First-principles data

According to PBEsol, a 2D form of Nb2CS2 has a work function Φ of 5.62 eV.
According to HSE06@PBE, a 2D form of MoWSeTe3 (C2/m) (2-layer stack) has a calculated smallest direct gap of 1.617 eV.
According to PBEsol, a (111)-oriented surface of antifluorite magnesium germanide (Fm-3m) (14.7 Å slab) has a γ_surf of 0.64 J/m^2.
According to r2SCAN, ZnMg2As2P4 (P-42m) (remark: doubtful: the cell and its end members may not have kept one structure) has a ΔE_mix vs. P-43m Mg3As2P4 and P-43m Zn3As2P4 of 2.580 meV atom⁻¹.
According to PBEsol, substitutional Si on the Al site (Si_Al) (next to 8 Al and 4 Mg) in Al3Mg (Cmmm) (sublattice concentration 1/24) has a ΔE_sub of 0.19 eV.
According to LDA, substitutional S on the P site (S_P) (next to 6 Os and 3 Zr) in OsZrP (P31m) (sublattice concentration 1/9) (remark: doubtful: the average over energy may be far from the value at the Fermi level itself, and can even change the other way) has a D(E) averaged from about 0.4 eV below to about 0.4 eV above EF of 0.470 states/eV per atom.
At the r2SCAN level, the (110) surface of NbO (Pm-3m) (13.8 Å film) shows a γ_surf of 2.40 J/m^2.
At the r2SCAN level, a neutral La vacancy in LaIr3Ge2 (P6/mmm) (36-atom cell) shows a mean radial displacement of the defect's first coordination shell (positive outward) of -0.023 Å and a maximum atomic displacement in the host lattice of 0.309 Å.
At the r²SCAN+rVV10 level, a 2D form of ordered W0.5Mo0.5Se2 (Pmmn) (1-layer slab) shows an EA of 3.77 eV.
According to PBE0, the (11-20) surface of Ga5P3As2 (R3m) (7.9 Å film) has a calculated smallest direct gap of 2.995 eV. As measured, GaP0.6As0.4 (alloy, F-43m) has a smallest direct gap of 2.16 eV (polycrystal, 1e+17 carriers per cm³, 300 K, electroreflectance).
At the PW91 level, B2 AgSc (Pm-3m) (remark: doubtful: it includes the strain energy of another functional's geometry) shows an E_f of -0.28 eV atom⁻¹. As measured, it has a formation enthalpy of -52.5 kJ/mol.
At the PBE+D3(BJ) level, neutral antisite Se on the Mo sublattice (Se_Mo) in MoTaS2Se2 (P-6m2) (24-atom host supercell, chemical potentials taken from the elemental phases) shows an E_form of 4.77 eV.
At the PBE level, a (11-20)-oriented surface of Ti2CN (R-3m) (7.6 Å slab) shows a γ_surf of 3.09 J/m^2.
According to r2SCAN, substitutional O on the As site (O_As) (8-fold site) in Zn4RbAs3 (P4/mmm) (sublattice concentration 1/12) has an a-axis lattice constant of 4.145 Å, a c-axis length of 10.37 Å, an average bond length at the dopant site (8 nearest neighbors) of 2.678 Å and a change in cell volume per atom of -0.917 %.
At the RPBE level, a (010)-oriented surface of beta-iron monoboride (Pnma) (8.8 Å slab) shows a D(E) averaged from about 0.2 eV below to about 0.2 eV above EF of 0.884 states/eV per atom, a spin polarisation near the Fermi level of -42.34 % and a largest single-site spin moment (m_max) of 1.758 μ_B.
According to PBEsol, a (010)-oriented surface of Zn2MgSe3 (Imm2) (12.2 Å slab) has a γ_surf of 0.41 J/m^2.
At the r2SCAN level, ordered W0.5Mo0.5Si2 (P21/m) shows an a-axis lattice constant of 4.517 Å, a b of 4.539 Å and a c-axis length of 7.848 Å.
According to HSE06@PBE, SnSi5C6 (P3m1) has a calculated largest energy gap near the Fermi level of 1.770 eV and a calculated gap between the highest occupied and lowest unoccupied levels of 1.770 eV.
At the PBEsol level, a (001)-oriented surface of Cd2P3I (C2/c) (11.1 Å slab) shows an EA of 4.90 eV.
At the PBEsol+D3 level, a (010)-oriented surface of disilicon dinitride oxide (Cmc21) (11.1 Å slab) shows an EA of 3.56 eV.
At the PBEsol level, substitutional Co on the Cu site (Co_Cu) in SnCu3 (P63/mmc) (doped with 5.56% cobalt) shows a D(E) averaged from about 0.4 eV below to about 0.4 eV above EF of 0.363 states/eV per atom and a spin polarisation near the Fermi level of -5.79 %.
According to vdW-DF-cx, a (100)-oriented surface of CuCo (C2/m) (16.2 Å slab) has a magnetic moment of 0.76 μ_B/atom.
According to SevenNet-l3i5+D3(BJ) (machine-learned potential), a sheet of LaOI (P4/nmm) (1 layer) has an E_f of -2.96 eV atom⁻¹.
At the PBEsol level, PtMn (P4/mmm) (remark: not the ground state; doubtful: two programs disagree under PBEsol) shows an E_f of -0.20 eV atom⁻¹.
According to PBE, substitutional S on the O site (S_O) (site 4 of 4) in Zn2MgO3 (Pmm2) (sublattice concentration 1/24) has an a-axis lattice constant of 3.302 Å, a b of 9.890 Å, a c-axis length of 4.614 Å, an average bond length at the dopant site (4 nearest neighbors) of 2.311 Å and a change in cell volume per atom of 2.362 %.
At the PBE level, substitutional Se on the P site (Se_P) (site 2 of 4) in ordered In0.25Ga0.75P (R3m) (sublattice concentration 1/16) shows an a-axis lattice constant of 4.008 Å, a c-axis length of 39.09 Å, an average bond length at the dopant site (4 nearest neighbors) of 2.589 Å and a change in cell volume per atom of 1.999 %.
According to LDA, a sheet of Bi2Sb2SeTe5 has an ionisation energy of 5.34 eV.
According to HSEsol, the (100) surface of In2AlAs3 (I-4m2) (10.5 Å film) has a calculated smallest direct gap of 1.546 eV.
At the PET-MAD-S 1.6 (machine-learned potential) level, Ga2InAlSb2As2 (Pm) shows an E_f of -0.31 eV atom⁻¹.
At the PBE level, the (11-20) surface of Na3Cl2Br (P-6m2) (8.0 Å film) shows an EA of 2.37 eV.
According to MACE-MPA-0 (machine-learned potential), ZrHf3La4O14 (R-3m) has a bulk modulus B0 of 170 GPa.
According to PW91, a 2D form of ordered InSe0.5S0.5 (P63mc) (3-layer stack) (remark: doubtful) has an ionisation energy of 5.60 eV.